CrFrF6 (R-3m) (spins alternating (10-11) planes) was studied in DFT (PBEsol), where its volume per atom equals 18.0 Å3/atom.
Experiment gives GeSe (Pnma) a volume of 22.91 Å³/atom (diffraction). GeSe (P63/mmc) was studied in DFT (r2SCAN), where its volume per atom equals 22.7 Å3/atom.
Within SevenNet-l3i5 (machine-learned potential), Ir4MnY2As3 (P-4m2) (remark: not the ground state; doubtful: it relaxed to a cell whose proportions differ from the given one's by over 8%) is found to have a volume per atom of 17.9 Å3/atom.
Sn3Si2 (R3m) was studied in DFT (PBEsol), where its volume per atom equals 28.4 Å3/atom.
Within vdW-DF3-opt2, ZrTaSTe3 (P3m1) is found to have a volume per atom of 26.0 Å3/atom.
Within DFT (PBEsol), Tl2HCl (P4/mmm) is found to have a volume per atom of 27.2 Å3/atom.
LaCdIn2Al4 (P4/mmm) (-1.5% uniaxial strain along [110]) was studied in SevenNet-0 (machine-learned potential) (remark: doubtful: it relaxed to a cell whose proportions differ from the given one's by over 8%), where its volume per atom equals 24.1 Å3/atom.
Within hybrid DFT (HSE06), Ru8W (I4/mmm) is found to have a volume per atom of 13.6 Å3/atom.
Within hybrid DFT (HSE06), AlCd2AgSe4 (I-42m) is found to have a volume per atom of 26.8 Å3/atom.
Within DFT (PBEsol), FeNi2Au (R-3m) (+0.75% biaxial strain in the (0001) plane) is found to have a volume per atom of 12.7 Å3/atom.
Within DFT (PBEsol), SnAl2Cu3 (Amm2) is found to have a volume per atom of 14.7 Å3/atom.
Within PET-OMat-S (machine-learned potential), InMg2AgSc4 (R-3m) is found to have a volume per atom of 22.1 Å3/atom.
ordered Rb1.5K0.5ZnPb (Pm) was studied in DFT (PBEsol), where its volume per atom equals 38.1 Å3/atom.
Within DFT (PBEsol), Bi2Os2O7 (Fd-3m) is found to have a volume per atom of 12.5 Å3/atom.
Sc2IrCoGa4 (Amm2) (+2% biaxial strain in the (001) plane) was studied in DFT (r2SCAN), where its volume per atom equals 16.4 Å3/atom.
Within r2SCAN+D3(BJ), C6H3F5O3Se (P-1) (at 0.5 GPa) is found to have a volume per atom of 10.9 Å3/atom.
Within DFT (PBEsol), Pt3AgAu (Cm) (Cm order) is found to have a volume per atom of 15.6 Å3/atom.
Within hybrid DFT (HSE06), ordered Sr0.5Ca0.5SO4 (R-3) (+0.8% uniaxial strain along [0001]) is found to have a volume per atom of 13.1 Å3/atom.
Within rev-vdW-DF2, TeI4 (I41/amd) (-2.4% biaxial strain in the (001) plane) is found to have a volume per atom of 40.4 Å3/atom.
Within DFT (PBEsol), ordered Ba0.5Sr0.5MgZnN2 (Amm2) is found to have a volume per atom of 17.1 Å3/atom.
AuRu2Y3 (P4/mmm) was studied in DFT (PBEsol), where its volume per atom equals 20.0 Å3/atom.
Within r2SCAN+rVV10, Y4SeS2 (R-3m) is found to have a volume per atom of 24.0 Å3/atom.
As measured, H4CuO2Cl2 (Pmna) at ambient pressure has a volume of 12.48 Å³/atom (diffraction). H4CuO2Cl2 (Pmna) (at 5 GPa) was studied in rev-vdW-DF2, where its volume per atom equals 10.4 Å3/atom.
Within MACE-MPA-0 (machine-learned potential), Ga2Mn2Sc2C (C2/m) (-1.6% biaxial strain in the (001) plane) is found to have a volume per atom of 14.4 Å3/atom.